Task: estimate the PET-MAD-S 1.6 (machine-learned potential) result for A15 V3Sn (Pm-3n).
Answer: volume 15.0 Å³/atom
Measurements on V3Sn (Pm-3n) find a volume of 14.99 Å³/atom (diffraction).

Task: estimate the PET-MAD-S 1.6 (machine-learned potential) result for ordered ZnSi<sub>0.5</sub>Ge<sub>0.5</sub>N<sub>2</sub> (Pc, monoclinic).
Answer: volume 10.8 Å³/atom

Q: What does r2SCAN+D3(BJ) give for Te<sub>2</sub>Se (C2, monoclinic)?
A: The volume is 31.5 Å³/atom.

Task: estimate the SevenNet-0 (machine-learned potential) result for HfZrTiMoSi8 (P2).
Answer: volume 15.1 Å³/atom

Task: estimate the GGA-PBEsol result for PdRu<sub>3</sub> (Imm2, orthorhombic).
Answer: volume 13.6 Å³/atom

Task: estimate the GGA-PBEsol result for Nb₃MoCN₂ (I4mm).
Answer: volume 11.6 Å³/atom

Q: What does GGA-PBE give for NbCo3 (P63/mmc)?
A: The volume is 12.0 Å³/atom.

Task: estimate the MACE-MPA-0 (machine-learned potential) result for PtCuAl<sub>2</sub> (P2<sub>1</sub>, monoclinic).
Answer: volume 14.1 Å³/atom

Task: estimate the GGA-PBEsol result for SrPd<sub>2</sub>As<sub>2</sub> (P4/nmm, tetragonal).
Answer: volume 19.5 Å³/atom

Q: What does GGA-PBE give for Na2Au (I4/mcm)?
A: The volume is 25.7 Å³/atom.
Experiment gives Na2Au (I4/mcm) a volume of 25.31 Å³/atom (diffraction).

Task: estimate the PBE+D3(BJ) result for ordered W<sub>0.5</sub>Mo<sub>0.5</sub>SeTe (Pmn2<sub>1</sub>, orthorhombic).
Answer: volume 22.4 Å³/atom

Q: What does GGA-PBE give for RuIr (P-6m2, hexagonal)?
A: The volume is 14.1 Å³/atom.

Task: estimate the GGA-PBEsol result for Cs₂PtCl₅F (I4mm).
Answer: volume 28.6 Å³/atom

Task: estimate the PET-MAD-S 1.6 (machine-learned potential) result for NbSi<sub>3</sub>C<sub>4</sub> (R3m, rhombohedral).
Answer: volume 11.3 Å³/atom

Q: What does GGA-PBE give for zincblende InBi?
A: The volume is 40.1 Å³/atom.
In the lab, InBi (P4/nmm) shows a volume of 29.88 Å³/atom (diffraction).

Task: estimate the GGA-PBE result for In2Ga4P3As3 (Cm).
Answer: volume 24.3 Å³/atom